First-principles data

| Formula | Symmetry | System | Method | Remark | Top optical phonon [cm-1] | measured |
|---|---|---|---|---|---|---|
| KZn2Ga | F-43m, no. 216 | - | DFT (PBEsol) | without LO-TO splitting | 204 | - |
| WSe2 | - | sheet | DFT (r2SCAN) | without LO-TO splitting | 307 | - |
| HfZr3Se8 | P-3m1, no. 164 | -0.8% isotropic strain within the (0001) plane | PBE+D3(BJ) | without LO-TO splitting | 259 | - |
| Al3N2P | Imm2, no. 44 | - | DFT (PBE) | without LO-TO splitting | 636 | - |
| CdHg2S3 | C222, no. 21 | - | Stillinger-Weber (force field) | without LO-TO splitting | 362 | - |
| orthorhombic LaScO3 | Pnma, no. 62 | +3% uniaxial strain parallel to [100] | DFT (r2SCAN) | without LO-TO splitting | 654 | - |
| L12 ScPd3 | Pm-3m | - | MACE-MPA-0 (machine-learned potential) | without LO-TO splitting | 193 | - |
| HfNbCr2Mo4 | P4/mmm, no. 123 | - | SevenNet-0 (machine-learned potential) | without LO-TO splitting | 206 | - |
| Au2Ga | I4/mmm, no. 139 | - | DFT (r2SCAN) | without LO-TO splitting | 128 | - |
| TaWSi4 | Cmmm, no. 65 | -0.75% uniaxial strain parallel to [001] | DFT (PBEsol) | without LO-TO splitting | 403 | - |
| CuAu-ordered GaAlAs2 | P-4m2, no. 115 | +2% equibiaxial strain in (001), other strain components zero | DFT (LDA) | without LO-TO splitting | 359 | - |
| Ag3Ga | Pm-3m, no. 221 | - | DFT (r2SCAN) | without LO-TO splitting | 160 | - |
| Al2BN3 | - | 2D form, ε_biax = -1% in plane | DFT (PBEsol) | without LO-TO splitting | 1202 | - |
| CsPbCl3 | Pm-3m | on the lattice of CsPbBr3 | DFT (PBE) | without LO-TO splitting | 71 | - |
| In2PAs | F-43m, no. 216 | - | MACE-MPA-0 (machine-learned potential) | without LO-TO splitting | 308 | - |
| MgZn2S3 | P3m1, no. 156 | +3% isotropic strain within the (0001) plane | DFT (LDA) | without LO-TO splitting | 374 | - |
| Mn6AlBSb | P-6, no. 174 | - | PET-OMat-S (machine-learned potential) | without LO-TO splitting | 581 | - |
| Na3AlGeSe | Ima2, no. 46 | - | SevenNet-0+D3(BJ) (machine-learned potential) | without LO-TO splitting | 352 | - |
| B4PN3 | P-43m, no. 215 | - | DFT (PBE) | without LO-TO splitting | 1153 | - |
| Mn2Fe5PtB4 | Pm | - | PET-OMat-S (machine-learned potential) | without LO-TO splitting | 541 | - |
| layered hexagonal AlN | - | P63/mmc before relaxation | DFT (PBE) | without LO-TO splitting | 677 | AlN (F-43m): highest zone-centre phonon 646 cm⁻¹ (film, infrared spectroscopic ellipsometry) |
| HgBe3S2Te2 | P3m1, no. 156 | - | PET-OMat-S (machine-learned potential) | doubtful: it relaxed to a cell whose proportions differ from the given one's by over 8%; without LO-TO splitting | 692 | - |
| Li5FBr4 | I4/mmm | - | SevenNet-0 (machine-learned potential) | without LO-TO splitting | 329 | - |
| L12-ordered Fe3Pt | - | +1% isotropic strain within the (001) plane | CHGNet 0.3.0 (machine-learned potential) | without LO-TO splitting | 115 | - |
| LiAlSn2O6 | Pmm2, no. 25 | - | rigid-ion Morse (force field) | without LO-TO splitting | 813 | - |
| SnSi3O8 | Immm, no. 71 | - | SevenNet-l3i5 (machine-learned potential) | without LO-TO splitting | 880 | - |
| tetragonal YOCl | P4/nmm | +1.12% shear strain between [001] and [100] | DFT (LDA) | without LO-TO splitting | 536 | - |
| orthorhombic BaBr2 | - | - | DFT (PBEsol) | without LO-TO splitting | 133 | - |
| MnAuNiGe | F-43m, no. 216 | - | MACE-MPA-0 (machine-learned potential) | without LO-TO splitting | 173 | - |
| Pb6SnTe7 | R-3, no. 148 | - | SevenNet-0 (machine-learned potential) | without LO-TO splitting | 98 | - |
| CuAgAl | Pmmm, no. 47 | - | DFT (PBEsol) | without LO-TO splitting | 323 | - |
| PtGe | P6_3mc, no. 186 | - | DFT (PBEsol) | without LO-TO splitting | 265 | - |